Simulation summary

3C-silicon carbide (space group F-43m, cubic) (under biaxial strain of +1% in the (110) plane) was studied in AM05, where its volume equals 10.5 Å³ per atom. In the lab, unstrained SiC (F-43m) shows a volume of 10.35 Å³/atom (diffraction).
Within r²SCAN, Al3PAs2 (space group P63mc) is found to have a volume of 22.0 Å³ per atom.
Within MACE-MPA-0+D3(BJ) (machine-learned potential), K3RbGe2As4 (space group Cm, monoclinic) (+2% [100] uniaxial strain) is found to have a volume of 30.7 Å³ per atom.
Within PBEsol, Y3Cu2 (space group Cmmm) is found to have a volume of 23.1 Å³ per atom.
TaMnRu2 (space group P4/mmm, tetragonal) was studied in HSE06, where its volume equals 14.7 Å³ per atom.
La3O2S (space group P-3m1, trigonal) was studied in MACE-MPA-0 (machine-learned potential), where its volume equals 19.3 Å³ per atom.
Within MS-PBEl, CaMgIn (space group P4/nmm) (at 4 GPa) is found to have a volume of 26.1 Å³ per atom.
gallium trichloride (space group R-3, rhombohedral) (under 3 GPa) was studied in HSE06+D3(BJ), where its volume equals 20.3 Å³ per atom. Experiment gives GaCl3 (C2/m) at ambient pressure a volume of 29.31 Å³/atom (diffraction).
Cd3Sc3As3SeS2 (space group Cm, monoclinic) was studied in LDA, where its volume equals 26.1 Å³ per atom.
Within PBEsol, rock-salt yttrium antimonide (space group Fm-3m, cubic) is found to have a volume of 28.6 Å³ per atom. Measurements on it find a volume of 29.28 Å³/atom (diffraction).
Within HSE06, LaYTe2F2 (space group P2/m, monoclinic) is found to have a volume of 26.6 Å³ per atom.
MgSiPAs (space group I212121, orthorhombic) was studied in r2SCAN+D4+SOC, where its volume equals 21.8 Å³ per atom.